Formula  Symmetry  Case  experimental value  Method  Remark  Result
La2IrTe  R-3m  -  -  PBEsol  without LO-TO splitting  highest zone-center phonon 150 cm-1
BaLaNi2Bi2  P-3m1  -  -  AM05  -  density of states within about 0.2 eV of the Fermi level 0.989 states/eV per atom
Ag4Cl3Br  Pm-3m  -  -  r2SCAN  -  density 5.811 g/cm³; mean distance to the nearest neighbour 2.805 Å; lattice constant a 5.609 Å; mean distance from Ag to its 6 nearest neighbours 2.805 Å
ScNi4Cu  F-43m  at 4 GPa  -  mBEEF  -  density of states within about 0.2 eV of the Fermi level 0.918 states/eV per atom
AlSn2GeC3N  Pm  -  -  r2SCAN  -  highest zone-centre vibration of the computed cell 727.2 cm⁻¹; energy of mixing from AlSn3C3N and AlGe3C3N in the Pm structure 2.752 meV/atom
LaPb3  R-3m  -  LaPb3 (Pm-3m): volume = 29.52 Å³/atom (diffraction)  HSE06  -  volume 30 Å³/atom
Sc3AlN4  Pm-3m  -2.25% uniaxial strain along [001]  -  r2SCAN  -  calculated smallest direct gap 0.681 eV
AuCuIn2Te4  I-4  -  -  BEEF-vdW  without LO-TO splitting  highest zone-center phonon 156 cm-1
TaNiSi  F-43m  ε_biax = -2% in the (001) plane  -  r2SCAN  -  lowest optical phonon at the zone centre (negative if imaginary) 232.2 cm⁻¹
RuIr7  Fm-3m  -  -  BLYP  -  formation energy 0.0 eV/atom
In2BAs2Sb  Imm2  -  -  PBEsol  without LO-TO splitting  highest zone-center phonon 587 cm-1
Ba2SSe  P4/mmm  -  -  optB88-vdW  -  calculated band gap 2.2 eV
CaLaRu2Sn2  P4mm  ε_biax = +1.5% in the (001) plane  -  HSE06  -  calculated band gap 0.0 eV
HfZr3Al4  Cm  -  -  SG4  -  formation energy -0.5 eV/atom
LaPdMnGe2  I-4m2  -  -  PBEsol  -  bulk modulus 107 GPa
La6P2SeS3  C2  -  -  BEEF-vdW  -  density of states within about 0.4 eV of the Fermi level 0.544 states/eV per atom
Zr2WTa3  R-3m  -  -  HSE06  without LO-TO splitting  highest zone-center phonon 223 cm-1
powellite (calcium molybdate)  -  ε_biax = -1% in the (001) plane  unstrained CaMoO4 (I41/a): band gap = 4.76 eV (single crystal, optical absorption edge)  RS-DDH  -  calculated band gap 5.8 eV
Cs2NaAuO  P4/mmm  -  -  PBEsol  -  volume 31 Å³/atom
Mg2CdZnSeS3  Pm  -  -  OFR2  -  electron effective mass 0.21 m_e
Ag4SiGeTe6  Cm  -  -  r2SCAN  -  formation energy -0.1 eV/atom
Mg2Zn6S5Se3  P3m1  -  -  AM05  doubtful: it includes the strain energy of another functional's geometry  formation energy -0.8 eV/atom
Ba3CaSn2Bi2  Fmmm  -  -  r²SCAN+SOC  doubtful: it includes the strain energy of another functional's geometry  formation energy -0.8 eV/atom
NaLiSn2Br6  R3  -  -  r2SCAN  -  electron effective mass 0.90 m_e